DFT results

| Formula | Space group | Case | observed | Method | Remark | Result |
|---|---|---|---|---|---|---|
| Bi2SeTe2 | R3m | - | Bi2SeTe2 (kawazulite, R-3m): density = 8.08 g/cm³ (calculated from X-ray cell) | rev-vdW-DF2 | - | density 7.653 g/cm³; mean distance to the nearest neighbour 3.043 Å; lattice constant a 4.346 Å; lattice constant c 29.94 Å; mean distance from the Bi site to its 6 nearest neighbours 3.129 Å |
| MgFe2O4 | I41/amd | +2.4% biaxial strain in the (100) plane | MgFe2O4 (spinel, Fd-3m): ordered moment = 2.48 μB (for Fe, Fe3+ on octahedral B site, 14 mol% Mg on A sites, neutron diffraction) | r²SCAN | - | largest spin moment on one atom 4.093 μB |
| HfZrS2Se2 | Pm | +2.4% uniaxial strain along [010] | - | PET-OMat-S+D3(BJ) (machine-learned potential) | - | volume 23.3 Å³/atom |
| SnSi3C2Ge2 | Cm | -1% uniaxial strain along [001] | - | GGA-PBEsol | - | longest distance from C to its first shell of neighbours 2.222 Å; mean transverse strain 0.271 % |
| zinc-blende GaAs | F-43m | - | band gap = 1.5 eV (0 K) | PBE0 | - | computed band gap 1.45 eV |
| FeCoPd2 | Fm-3m | - | - | GGA-PBEsol | - | density of states within about 0.2 eV of the Fermi level 1.571 states/eV per atom; mean Fermi velocity 2.157 10⁵ m/s; spin polarisation near the Fermi level -87.15 %; largest spin moment on one atom 3.067 μB |
| SiO2 (silica) | C2/c | -1.6% uniaxial strain along [001] | SiO2 (amorphous): electron mass = 0.5 m_e (film, tunnelling effective mass, thermally grown thin oxide, Fowler-Nordheim tunnelling) | GGA-PBEsol | - | mean electron effective mass 0.54 m_e |
| TiSi (titanium monosilicide) | Cmmm | +0.75% biaxial strain in the (001) plane | - | GGA-PBEsol | without LO-TO splitting | highest zone-center phonon frequency 362 cm-1 |
| layered cesium antimony iodide | - | +0.8% biaxial strain in the (0001) plane | - | GGA-PBE | - | energy relative to the unstrained cell 0.256 meV/atom; mean in-plane stress, positive in tension 0.109 GPa |
| KLaO2 | R-3m | - | - | LDA | - | mean electron effective mass 0.77 m_e |
| Hf2TeSeS2 | - | freestanding sheet, +1.5% biaxial strain in its plane | - | LDA | - | computed smallest direct gap 0.782 eV |
| Nb5N6 | P6_3/mcm | +1.5% biaxial strain in the (0001) plane | - | r²SCAN | - | computed band gap 0.00 eV |
| ordered In0.25Ga0.75P | R3m | - | - | LDA | - | volume 21.0 Å³/atom |
| CuIn4 | I4/mmm | - | - | r²SCAN+rVV10 | doubtful: it includes the strain energy of another functional's geometry | formation energy 0.05 eV/atom |
| Ga2AlN3 | P3m1 | - | Ga2AlN3 (alloy, P63mc): band gap = 4.09 eV (film, photoluminescence peak) | GLLB-SC | - | computed smallest direct gap 3.816 eV |
| beta-LiPb | Pm-3m | - | volume = 21.84 Å³/atom (diffraction) | LDA | - | volume 20.6 Å³/atom |